First-principles data

formula, space group, case, functional, remark, result, expt.
Mg2ZrGeO6, Pmm2, -, PBE0, -, calculated band gap 4.61 eV, -
trigonal SiNb2N3, "P-3m1, #164", -2.4% isotropic strain within the (0001) plane, GGA-PBE, -, "density of states within about 0.4 eV of the Fermi level 0.306 states/eV per atom; energy relative to the unstrained cell 24.30 meV/atom; mean in-plane stress, positive in tension -17.19 GPa", -
cubic zinc telluride, -, +1.5% isotropic strain within the (001) plane, GGA-PBE, without LO-TO splitting, top optical phonon 166 cm-1, "unstrained ZnTe (zinc blende, F-43m): highest zone-centre phonon 177 cm⁻¹ (single crystal, 300 K, off-resonance Raman)"
hexagonal copper gallium diselenide, "P6_3/mmc, #194", "under biaxial strain of +3% in the (0001) plane, other dimensions fixed", PBE+D3(BJ), doubtful, density of states within about 0.2 eV of the Fermi level 0.032 states/eV per atom, -
Pb2RuSnO6, P4/mmm, -, HSE, -, calculated band gap 0.00 eV, -
Bi2Se2Te, -, "2D slab, -1.5% in-plane biaxial strain", PBEsol+D3(BJ), -, electron affinity 4.43 eV, -
tetragonal Fe2Co2Ni3 intermetallic, "I4mm, #107", -, GGA-PBEsol, doubtful: it includes the strain energy of another functional's geometry, energy of formation 0.01 eV/atom, -
NbTi2VSi4, Pmmm, -, BLYP, -, density of states within about 0.2 eV of the Fermi level 0.562 states/eV per atom, -
trigonal NbWS3Se, "P3m1, #156", -2% isotropic strain within the (0001) plane, PBE+D3(BJ), -, "density of states within about 0.2 eV of the Fermi level 0.474 states/eV per atom; energy relative to the unstrained cell 12.80 meV/atom; mean in-plane stress, positive in tension -5.363 GPa", -
silicon phosphide, -, "2D slab, -1% in-plane biaxial strain", r²SCAN, -, hole mass (harmonic mean over directions) 0.556 m_e, -
ScAl, Fd-3m, -, GGA-PBEsol, -, "mean Fermi velocity 2.917 10⁵ m/s; Drude plasma energy (mean over directions) 4.207 eV; resistivity times mean free path, ρλ (mean over directions) 9.527 10⁻¹⁶ Ω m²", -
L10 AgAu, "P4/mmm, #123", -1% strain applied along the [100] axis, r²SCAN, -, lattice constant c 4.201 Å; density 14.56 g/cm³; mean distance to the nearest neighbour 2.857 Å; shortest distance from Ag to its first shell of neighbours 2.857 Å; longest distance from Ag to its first shell of neighbours 2.924 Å; mean transverse strain 0.449 %, -